Calculated properties

r²SCAN run on CaTi3In2 [P4/mmm] finished: largest site-resolved magnetic moment = 1.12 μ_B, magnetisation μ0M = 0.00 T, absolute value of the spin polarization at EF = 0.00 %, E(lowest non-FM order) − E(FM) = -48 meV per magnetic atom
r²SCAN run on ReMn2B [Cmcm] finished: largest site-resolved magnetic moment = 2.56 μ_B, magnetisation μ0M = 0.00 T, absolute value of the spin polarization at EF = 0.00 %, E(lowest non-FM order) − E(FM) = -156 meV per magnetic atom
r2SCAN+U run on MnFe2CrO6 [P1] finished: largest site-resolved magnetic moment = 3.87 μ_B, magnetisation μ0M = 0.35 T, E(lowest non-FM order) − E(FM) = -155 meV per magnetic atom
r²SCAN run on Fe3CoSi4 [P3] finished: largest site-resolved magnetic moment = 1.78 μ_B, magnetisation μ0M = 0.42 T, absolute value of the spin polarization at EF = 50 %, E(lowest non-FM order) − E(FM) = 12 meV per magnetic atom
r²SCAN run on Fe8OsAl6Si9 [P-1] finished: largest site-resolved magnetic moment = 0.48 μ_B, magnetisation μ0M = 0.00 T
r²SCAN run on LiCo2B2 [I4/mmm] finished: largest site-resolved magnetic moment = 0.69 μ_B, magnetisation μ0M = 0.00 T, absolute value of the spin polarization at EF = 0.00 %, E(lowest non-FM order) − E(FM) = -16 meV per magnetic atom
r2SCAN+U run on NiO2 [Pa-3] finished: largest site-resolved magnetic moment = 1.66 μ_B, magnetisation μ0M = 0.00 T, E(lowest non-FM order) − E(FM) = -16 meV per magnetic atom
r2SCAN+U run on Ba2MnO4 [I4/mmm] finished: largest site-resolved magnetic moment = 2.62 μ_B, magnetisation μ0M = 0.00 T, E(lowest non-FM order) − E(FM) = -27 meV per magnetic atom
r2SCAN+U run on Mg9HfV3O14 [Pm] finished: largest site-resolved magnetic moment = 2.19 μ_B, magnetisation μ0M = 0.00 T, E(lowest non-FM order) − E(FM) = -271 meV per magnetic atom
r²SCAN run on Tb5YN4 [P-3m1] (remark: 4f moments left out; the magnetic order is undecided) finished: largest site-resolved magnetic moment = 0.37 μ_B, magnetisation μ0M = 0.07 T, absolute value of the spin polarization at EF = 28 %, E(lowest non-FM order) − E(FM) = 1 meV per magnetic atom
r2SCAN+U run on Sr2CrVO6 [Fm-3m] finished: largest site-resolved magnetic moment = 2.26 μ_B, magnetisation μ0M = 0.00 T, E(lowest non-FM order) − E(FM) = -56 meV per magnetic atom
r2SCAN+U+rVV10 run on TiV2Cl6 [P-31m] (remark: the magnetic order is undecided) finished: largest site-resolved magnetic moment = 2.49 μ_B, magnetisation μ0M = 0.23 T, E(lowest non-FM order) − E(FM) = -36 meV per magnetic atom
r2SCAN+rVV10 run on Bi2O3F [Pn-3m] finished: largest site-resolved magnetic moment = 0.25 μ_B, magnetisation μ0M = 0.12 T, absolute value of the spin polarization at EF = 67 %, E(lowest non-FM order) − E(FM) = 10 meV per magnetic atom
r2SCAN+rVV10 run on LaTh3Te4 [P4/mmm] (remark: the magnetic order is undecided) finished: largest site-resolved magnetic moment = 0.15 μ_B, magnetisation μ0M = 0.00 T, absolute value of the spin polarization at EF = 0.00 %, E(lowest non-FM order) − E(FM) = -4 meV per magnetic atom
r2SCAN+U run on Cu2NiTiO4 [Pbcm] finished: largest site-resolved magnetic moment = 1.67 μ_B, magnetisation μ0M = 0.00 T, E(lowest non-FM order) − E(FM) = -3 meV per magnetic atom
r2SCAN+U run on Sr2Pb2CePrCu3O10 [Cm] (remark: 4f moments left out) finished: largest site-resolved magnetic moment = 0.60 μ_B, magnetisation μ0M = 0.00 T, E(lowest non-FM order) − E(FM) = -163 meV per magnetic atom
r²SCAN run on Ti6Sn2C [P-3m1] (remark: the magnetic order is undecided) finished: largest site-resolved magnetic moment = 0.28 μ_B, magnetisation μ0M = 0.00 T, absolute value of the spin polarization at EF = 0.00 %, E(lowest non-FM order) − E(FM) = -3.6 meV per magnetic atom
r2SCAN+U run on Ag2BiNi2V2O8(AsO4) [I4_1/acd] finished: largest site-resolved magnetic moment = 1.71 μ_B, magnetisation μ0M = 0.00 T, E(lowest non-FM order) − E(FM) = -1 meV per magnetic atom
r2SCAN+U run on Ta2V4O9 [P-3c1] finished: largest site-resolved magnetic moment = 2.16 μ_B, magnetisation μ0M = 0.00 T, E(lowest non-FM order) − E(FM) = -183.6 meV per magnetic atom
r²SCAN run on Fe6WO12 [R-3] finished: largest site-resolved magnetic moment = 3.80 μ_B, magnetisation μ0M = 0.00 T, E(lowest non-FM order) − E(FM) = -187 meV per magnetic atom
GGA-PBEsol run on MnCoB2 [Pmn21] finished: largest site-resolved magnetic moment = 1.52 μ_B, magnetisation μ0M = 0.70 T, absolute value of the spin polarization at EF = 54 %, E(lowest non-FM order) − E(FM) = 12 meV per magnetic atom; vs experimental value: Co0.5Mn0.5B (alloy, Pnma): saturation moment per atom = 0.4245 μB (VSM)
r²SCAN run on chromium nitride (CrN) [P6_3/mmc] finished: largest site-resolved magnetic moment = 2.19 μ_B, magnetisation μ0M = 0.00 T, E(lowest non-FM order) − E(FM) = -422 meV per magnetic atom; vs experimental value: CrN (phase not stated): ordered moment = 2.36 μB (for Cr, 4.2 K, low-temperature distorted phase, neutron diffraction)
r2SCAN+U run on Mg4VO5 [P6_3/mmc] finished: largest site-resolved magnetic moment = 2.16 μ_B, magnetisation μ0M = 0.00 T, E(lowest non-FM order) − E(FM) = -384 meV per magnetic atom
r2SCAN+U run on MnTiVO4 [P4_122] finished: largest site-resolved magnetic moment = 4.02 μ_B, magnetisation μ0M = 0.00 T, E(lowest non-FM order) − E(FM) = -80 meV per magnetic atom
r2SCAN+U run on stranskiite (CuZn2(AsO4)2) finished: largest site-resolved magnetic moment = 0.72 μ_B, magnetisation μ0M = 0.00 T, E(lowest non-FM order) − E(FM) = -1 meV per magnetic atom
r2SCAN+U run on CuMg5O6 [Pmma] (remark: the magnetic order is undecided) finished: largest site-resolved magnetic moment = 0.68 μ_B, magnetisation μ0M = 0.10 T, E(lowest non-FM order) − E(FM) = 0.0 meV per magnetic atom
r²SCAN run on YTiRuO6 [P1] finished: largest site-resolved magnetic moment = 1.40 μ_B, magnetisation μ0M = 0.00 T, E(lowest non-FM order) − E(FM) = -41 meV per magnetic atom
r2SCAN+U run on Cr12O17S [P2/c] finished: largest site-resolved magnetic moment = 2.43 μ_B, magnetisation μ0M = 0.00 T, E(lowest non-FM order) − E(FM) = -42 meV per magnetic atom
r2SCAN+U run on ZrWO4 [R-3m] finished: largest site-resolved magnetic moment = 1.12 μ_B, magnetisation μ0M = 0.00 T, E(lowest non-FM order) − E(FM) = -2 meV per magnetic atom
r2SCAN+U run on barium manganate(V) (Ba3Mn2O8) [R-3m] finished: largest site-resolved magnetic moment = 1.53 μ_B, magnetisation μ0M = 0.00 T, E(lowest non-FM order) − E(FM) = -1.9 meV per magnetic atom
r2SCAN+U run on NaMoO2 [P6_3/mmc] finished: largest site-resolved magnetic moment = 1.75 μ_B, magnetisation μ0M = 0.00 T, E(lowest non-FM order) − E(FM) = -131 meV per magnetic atom
r²SCAN run on Fe8Co7Pd [Pm-3m] finished: largest site-resolved magnetic moment = 3.12 μ_B, magnetisation μ0M = 2.33 T, absolute value of the spin polarization at EF = 51 %, E(lowest non-FM order) − E(FM) = 304 meV per magnetic atom